{"compound": "Pb₄Cd₄S₇Se", "space_group": "P3m1", "method": "r²SCAN", "lattice parameter along the a axis [angstrom]": 4.246, "c lattice constant [angstrom]": 31.11, "D_calc [g/cm3]": 5.408, "mean NN distance [angstrom]": 2.654}
{"compound": "CFN", "space_group": "I4mm", "method": "revM06", "calculated E_gap [eV]": 9.4}
{"compound": "Mn₂Ga₅", "space_group": "P4/mbm", "method": "GGA-PBEsol", "density of states within about 0.4 eV of the Fermi energy [states/eV per atom]": 0.454, "spin polarisation of the electronic states near the Fermi level [%]": -21.37, "maximum spin magnetic moment on a single atom [Bohr magnetons]": 2.077, "observed": "ordered moment 1.777 μB (for Mn, neutron diffraction)"}
{"compound": "La2ScInO6", "space_group": "P21/c", "system": "at 9 GPa", "method": "evGW0@r2SCAN", "calculated E_gap [eV]": 6.6}
{"compound": "KB2AsO6", "space_group": "R-3", "method": "SevenNet-0 (machine-learned potential)", "lowest optical phonon frequency at Γ (imaginary shown as negative) [cm-1]": 105.7}
{"compound": "TiAu₄", "space_group": "I4/m", "system": "-2% biaxial strain in the (001) plane", "method": "HSE", "calculated E_gap [eV]": 0.0}
{"compound": "C₂HgN₂", "space_group": "I4̄2d", "system": "+3% shear strain between [110] and [001]", "method": "rev-vdW-DF2", "remark": "doubtful: it relaxed to a cell whose proportions differ from the given one's by over 8%", "orientationally averaged effective hole mass (harmonic average) [m0]": 2.076, "E_strain [meV atom⁻¹]": 0.183, "shear stress σ_s [GPa]": 0.114}
{"compound": "Ag₃PO₄", "space_group": "I4̄2m", "method": "r2SCANh", "V/N [Å³ per atom]": 14, "observed": "Ag3PO4 (P-43n): volume 13.68 Å³/atom (diffraction)"}
{"compound": "In₂Al₅As₄Sb₃", "space_group": "R3m", "system": "+0.75% uniaxial strain along [0001]", "method": "GGA-PBEsol", "V/N [Å³ per atom]": 27}
{"compound": "Pb₅Ge₃O₈", "space_group": "I4mm", "method": "GGA-PBEsol", "V/N [Å³ per atom]": 17}
{"compound": "LaMgBi₂", "space_group": "I4/mmm", "method": "SevenNet-0 (machine-learned potential)", "incompressibility [GPa]": 40}
{"compound": "CaC₄O₄", "space_group": "I4₁/amd", "system": "+1.6% uniaxial strain along [100], other dimensions held", "method": "CHGNet 0.3.0 (machine-learned potential)", "E_strain [meV atom⁻¹]": 0.854, "tension-positive uniaxial stress [GPa]": 1.166}
{"compound": "ZnNi₃S₄", "space_group": "P4̄3m", "method": "GGA-PBEsol", "D_calc [g/cm3]": 4.860, "mean NN distance [angstrom]": 2.237, "lattice parameter along the a axis [angstrom]": 5.018, "⟨d_NN⟩ (Zn site, 4-fold coordination) [angstrom]": 2.317}
{"compound": "Ti₂Br₃ClI₂", "space_group": "Pm", "system": "+3% shear strain between [001] and [010]", "method": "r2SCAN+D3(BJ)", "E_strain [meV atom⁻¹]": 0.484, "shear stress σ_s [GPa]": 0.169}
{"compound": "GeSi₇", "space_group": "R3̄m", "system": "+1.6% biaxial strain in the (0001) plane", "method": "GGA-PBEsol", "density of states within about 0.2 eV of the Fermi energy [states/eV per atom]": 0.453, "E_strain [meV atom⁻¹]": 5.500, "⟨σ_∥⟩ (tension positive) [GPa]": 2.471}
{"compound": "Zn2Al2S2Se3", "space_group": "P-3m1", "method": "PET-MAD-S 1.6+D3(BJ) (machine-learned potential)", "V/N [Å³ per atom]": 21}